First-principles data

ferroelectric LiNbO3 (R3c)
functional: BLYP
volume: 11 Å³/atom
observed: volume 10.62 Å³/atom (293 K, diffraction)

ordered Ge0.25Si0.75 (P-4m2)
functional: GFN1-xTB (tight binding)
volume: 23 Å³/atom

Al2Ga3N3P2 (R3m)
functional: LDA
volume: 14 Å³/atom

indium monosulfide (I4/mcm), uniaxial [001] strain of -0.75%
functional: PBE
volume: 26 Å³/atom
observed: unstrained InS (Pnnm): volume 23.29 Å³/atom (diffraction)

Li2Cr3SO8 (R-3m)
functional: PBEsol
volume: 10 Å³/atom

MgCdSnGeO6 (R3), -3% biaxial strain in the (0001) plane
functional: PET-OMat-S (machine-learned potential)
volume: 11 Å³/atom

Sn2PbSi5 (P-42m)
functional: PBEsol
volume: 26 Å³/atom

delta′-Ti2N (I41/amd), at 5 GPa
functional: PBE
volume: 12 Å³/atom
observed: Ti2N (I41/amd) at ambient pressure: volume 12.58 Å³/atom (diffraction)

BaSnTi2O6 (P4/mmm)
functional: SevenNet-l3i5 (machine-learned potential)
volume: 13 Å³/atom

Mo3ReS5Se3 (Cm), +1.2% biaxial strain in the (100) plane
functional: PBE+D3(BJ)
volume: 18 Å³/atom

RuCuAl (F-43m), (111) biaxial strain, ε = +1.5%
functional: vdW-DF2
volume: 17 Å³/atom

lanthanum silver oxysulfide (P3m1), under 1.5 GPa
functional: LAK
remark: doubtful: this method may have relaxed the cell to another structure than the given one
volume: 23 Å³/atom
observed: LaAgOS (P4/nmm) at ambient pressure: volume 18.74 Å³/atom (diffraction)